DFT results

[r²SCAN] VP2 [C2/m], +0.8% uniaxial strain along [001]: maximum distance from V to its first-shell neighbors = 3.107 angstrom, average transverse strain = -0.149 %
[HSE] strontium peroxide (SrO2) [Immm], -1% [100] uniaxial strain: maximum distance from O to its first-shell neighbors = 1.479 angstrom, average transverse strain = 0.371 %
[HSE] P4Se3O4 [Amm2] (remark: doubtful: it relaxed to a cell whose proportions differ from the given one's by over 8%): ΔE_f = -0.49 eV per atom
[HISS] bismuth niobate (BiNbO4) [Cmc2_1], +2.25% [010] uniaxial strain: computed direct band gap = 4.512 eV, energy relative to the unstrained structure = 2.415 meV per atom, stress along the uniaxial loading direction (positive for tension) = 2.550 GPa; vs measured: BiNbO4 (P-1): optical gap 3.36 eV (at an unstated temperature, by diffuse reflectance, on a polycrystal)
[r²SCAN+D3(BJ)] LaYTa2O8 (lanthanum yttrium tantalum oxide) [P2], biaxially strained by +2.4% in the (001) plane: computed energy band gap = 4.50 eV
[rMGGAC] ZrAuAl intermetallic [F-43m]: computed energy band gap = 0.66 eV
[GGA-PBEsol] dicopper tin trisulfide (Cu2SnS3) [Cc], external pressure of 3 GPa: lowest optical phonon frequency at Γ (imaginary shown as negative) = 50.66 cm⁻¹
[HSE06+BSE] BiMg2SbO6 [R-3]: electron–hole binding energy of the lowest direct excitonic state = 0.621 eV, energy of the first bright exciton = 3.731 eV, refractive index at λ = 589 nm from the Bethe–Salpeter equation = 2.276
[PET-MAD-S 1.6 (machine-learned potential)] ZrPdCuSn intermetallic [F-43m]: lowest optical phonon frequency at Γ (imaginary shown as negative) = 109.7 cm⁻¹
[GGA-PBEsol] HfTi2O6 (hafnium titanium oxide) [Cm] (remark: doubtful): CBM effective mass = 1.70 m_e
[EAM (force field)] Ti3Mo2Pt intermetallic [P4/mmm]: C44 = 94.32 GPa, polycrystalline Poisson's ratio ν (Hill average) = 0.326, polycrystalline longitudinal sound velocity = 5.440 km/s, aggregate shear-wave velocity V_S = 2.762 km/s, Debye temperature (elastic) = 362.6 K
[r²SCAN+SOC] BaZn2SiSn [I4mm], lattice parameters set to BaZn2AlSn values: density of states N(E) averaged over approximately E_F ± 0.2 eV = 0.209 states/eV per atom
[PBE0] Pb6ZnS2Se5 [R3m]: computed direct band gap = 2.480 eV
[GGA-PBEsol] HfTi5C3N3 [P4mm]: intrinsic resistivity at 300 K = 22.1 μΩ cm
[HSE] KPbIrH6 (potassium lead iridium hydride) [F-43m]: computed direct band gap = 3.131 eV
[GGA-PBEsol] kotulskite (PdTe) [P63/mmc], -2.25% uniaxial strain along [0001]: computed energy band gap = 0.00 eV; vs measured: unstrained PdTe (P63/mmc): band gap 0 eV (a metal, no gap)
[PET-OMat-S (machine-learned potential)] Hf2Au3Ag intermetallic [P4mm]: ΔE_f = -0.48 eV per atom
[r²SCAN] In2Zn2FePdTi2 [P-4m2] (remark: doubtful): lowest optical phonon frequency at Γ (imaginary shown as negative) = 36.37 cm⁻¹
[SOGGA] WPt2Ni intermetallic [Pmmm]: ΔE_f = -0.25 eV per atom
[r²SCAN] SrMgAu5 intermetallic [I-4m2]: V/N = 20.2 Å³/atom
[GGA-PBEsol] FeB-type hafnium monosilicide [Pnma], biaxially strained by +1.5% in the (100) plane: density of states N(E) averaged over approximately E_F ± 0.2 eV = 0.222 states/eV per atom, energy relative to the unstrained structure = 6.560 meV per atom, mean biaxial stress (tension positive) = 4.163 GPa
[PET-MAD-S 1.6 (machine-learned potential)] TiNbPt6 [P4/mmm]: bulk modulus K = 204 GPa
[r²SCAN] Ta4Nb4MnFe intermetallic [Cmmm], +0.8% [010] uniaxial strain: V/N = 16.4 Å³/atom
[HISS+SOC] BaAu2Si2 [I4/mmm] (remark: without LO-TO splitting): highest phonon wavenumber at q = 0 (without LO–TO splitting) = 321 cm⁻¹